## ScCu2 (I4/mmm, no. 139), +0.8% biaxial strain in the (001) plane
PBE results
cell parameter a: 3.341 Å
lattice constant c: 8.311 Å
ρ: 6.160 g/cm^3
nearest-neighbor distance averaged over all atoms: 2.708 Å
shortest Sc nearest-neighbour distance: 2.729 Å
first-shell Sc bond distance (max.): 2.760 Å

## Ir5Sn7 (I4mm, no. 107), +1.5% uniaxial strain along [001]
PBE results
cell parameter a: 8.633 Å
lattice constant c: 6.654 Å
ρ: 12.00 g/cm^3
nearest-neighbor distance averaged over all atoms: 2.677 Å
shortest Sn nearest-neighbour distance: 2.629 Å
first-shell Sn bond distance (max.): 3.327 Å

## Sm3VSb5 (P63/mcm, no. 193)
PBE results
cell parameter a: 9.283 Å
lattice constant c: 6.306 Å

## SrCuSb (P63/mmc, no. 194), +2% biaxial strain in the (0001) plane
r2SCAN results
cell parameter a: 4.604 Å
lattice constant c: 8.776 Å
ρ: 5.626 g/cm^3
nearest-neighbor distance averaged over all atoms: 2.921 Å
shortest Sb nearest-neighbour distance: 2.658 Å
first-shell Sb bond distance (max.): 2.658 Å
measured: unstrained SrCuSb (P63/mmc): a = 4.527, c = 8.752 Å (powder, X-ray diffraction)

## IrNi7Ge2Si6 (Pm, no. 6)
PBE results
cell parameter a: 5.278 Å
unit-cell edge length b: 3.397 Å
lattice constant c: 11.53 Å
ρ: 7.367 g/cm^3
nearest-neighbor distance averaged over all atoms: 2.319 Å
β (conventional cell): 90.23 deg

## NbMoS4 (P-6m2, no. 187)
PBE+D3(BJ) results
cell parameter a: 3.226 Å
lattice constant c: 11.97 Å
ρ: 4.879 g/cm^3
nearest-neighbor distance averaged over all atoms: 2.433 Å
shortest S nearest-neighbour distance: 2.415 Å
first-shell S bond distance (max.): 2.451 Å

## CsRbSn2Cl6 (P4/mmm, no. 123), at 1 GPa
PBEsol results
cell parameter a: 5.429 Å
lattice constant c: 10.87 Å
ρ: 3.465 g/cm^3
nearest-neighbor distance averaged over all atoms: 2.935 Å
shortest Rb nearest-neighbour distance: 3.804 Å
first-shell Rb bond distance (max.): 3.839 Å

## HfZrNb2O8 (Pmm2, no. 25), +2.25% biaxial strain in the (001) plane
PBE results
cell parameter a: 3.658 Å
unit-cell edge length b: 3.669 Å
lattice constant c: 10.25 Å
ρ: 7.041 g/cm^3
nearest-neighbor distance averaged over all atoms: 2.074 Å
shortest Nb nearest-neighbour distance: 2.060 Å

## Ba2LaTaO6 (C2/m, no. 12), -1% biaxial strain in the (001) plane
PBEsol results
cell parameter a: 10.37 Å
unit-cell edge length b: 6.000 Å
lattice constant c: 6.167 Å
ρ: 7.248 g/cm^3
nearest-neighbor distance averaged over all atoms: 2.177 Å
shortest O nearest-neighbour distance: 2.000 Å

## HfTaCSi (R3m), +1.2% biaxial strain in the (0001) plane
PBE results
cell parameter a: 3.245 Å
lattice constant c: 19.74 Å
ρ: 11.06 g/cm^3
nearest-neighbor distance averaged over all atoms: 2.356 Å
shortest C nearest-neighbour distance: 2.213 Å
first-shell C bond distance (max.): 2.270 Å

## Li2AgGe (R-3m, no. 166), at 3 GPa
PBE results
cell parameter a: 4.405 Å
lattice constant c: 42.33 Å
ρ: 5.446 g/cm^3
nearest-neighbor distance averaged over all atoms: 2.602 Å
shortest Li nearest-neighbour distance: 2.595 Å
first-shell Li bond distance (max.): 3.218 Å
measured: Li2AgGe (R-3m) at ambient pressure: a = 4.442, c = 42.71 Å (150 K, diffraction)

## Co2Cu (P-3m1, no. 164)
PBEsol results
cell parameter a: 2.461 Å
lattice constant c: 24.43 Å
ρ: 9.402 g/cm^3
nearest-neighbor distance averaged over all atoms: 2.435 Å

## HfTi2IrSi4 (Pm, no. 6)
PBEsol results
cell parameter a: 4.977 Å
unit-cell edge length b: 3.779 Å
lattice constant c: 6.278 Å
ρ: 8.141 g/cm^3
nearest-neighbor distance averaged over all atoms: 2.495 Å
β (conventional cell): 91.43 deg

## ZrNiGe2 (Pmn21), -2% biaxial strain in the (010) plane
PBEsol results
cell parameter a: 3.827 Å
unit-cell edge length b: 6.092 Å
lattice constant c: 5.320 Å
ρ: 7.904 g/cm^3
nearest-neighbor distance averaged over all atoms: 2.452 Å
shortest Zr nearest-neighbour distance: 2.650 Å

## AgBi2S3Br (P21/m), +1.2% uniaxial strain along [100]
PBEsol results
cell parameter a: 7.798 Å
unit-cell edge length b: 3.970 Å
lattice constant c: 10.81 Å
ρ: 7.122 g/cm^3
nearest-neighbor distance averaged over all atoms: 2.709 Å
shortest Bi nearest-neighbour distance: 2.595 Å

## Co2OS (R3m, no. 160)
PBE results
cell parameter a: 3.014 Å
lattice constant c: 17.05 Å
ρ: 6.164 g/cm^3
nearest-neighbor distance averaged over all atoms: 2.205 Å